DFT results

formula  space group  system  method  remark  result  experiment
Zr4ZnGa  I422  neutral Zn interstitial, 24-atom cell  DFT-r2SCAN  -  density of states within about 0.4 eV of the Fermi level 0.832 states/eV per atom  -
Ta₄InC₂As  P6̄m2, #187  Sb-on-As substitution (Sb_{As}), 1/4 substitution  DFT-r2SCAN  -  substitution energy 1.88 eV  -
Sr2Nb2O7  C2/m  (110) surface, 11.2 Å film  DFT-PBEsol  -  surface energy 0.56 J/m2  -
(110) Pd₄Cu₅ surface  I4/mmm, #139  t_film = 11.3 Å  r2SCAN+D3(BJ)  -  work function 4.79 eV  -
LaHCl₂  R3m, #160  -  r2SCAN+D3(BJ)  -  lattice constant a 4.037 Å; lattice constant c 19.32 Å  -
Hf₃NiO  Cmcm, #63  -  HSEsol  -  calculated band gap 0.00 eV  -
Ca3CoRhO6  R-3c  -  DFT-HSE06  -  largest spin moment on one atom 3.090 μB  ordered moment = 3.7 μB (for Co, along c, ordered trigonal prismatic Co site, neutron diffraction)
yttrium nickel borocarbide  I4/mmm, #139  neutral Y vacancy defect (Vac_{Y}), 30-atom simulation cell  DFT-r2SCAN  -  mean outward shift of the defect site's first shell of neighbours 0.035 Å; largest shift of a host atom 0.083 Å  -
ordered Sr₀.₅Ca₀.₅TiF₆  R3̄m, #166  -  r2SCAN+D3(BJ)-ATM  -  static permittivity 31.4  -
Cd2Hg8Se3S5Te2  C2  -  DFT-HSE06  doubtful: it includes the strain energy of another functional's geometry  energy of mixing from CdHg4Se4Te and CdHg4S4Te in the I-4m2 structure 10.07 meV/atom  -
ordered GeS₀.₅Se₁.₅  Cm, #8  -  r2SCAN+D3(BJ)  -  energy of formation -0.31 eV/atom  -
hexagonal lithium peroxide  -  -  GW (G₀W₀@r2SCAN)  -  calculated band gap 5.83 eV  optical gap = 3.0 eV (powder, 295 K, UV/Vis diffuse reflectance)
TiPd₂Zn₃  P4mm, #99  -  DFT-HSE06  -  net moment 0.13 μB/atom  -
Mg₅PdZn₂  Fmmm, #69  Cu-on-Pd substitution (Cu_{Pd}), 1/4 substitution  DFT-PBEsol  doubtful  density of states within about 0.4 eV of the Fermi level 0.315 states/eV per atom  -
vysotskite (PdS)  P42/m  -  B3LYP  -  calculated widest gap near the Fermi level 1.164 eV; calculated gap between filled and empty levels 1.164 eV  band gap = 1.6 eV (approximate, n-type)
(010) Nb₈Ir surface  Fmmm, #69  t_film = 9.7 Å  vdW-DF3-opt1  doubtful: it includes the strain energy of another functional's geometry  surface energy 3.02 J/m2  -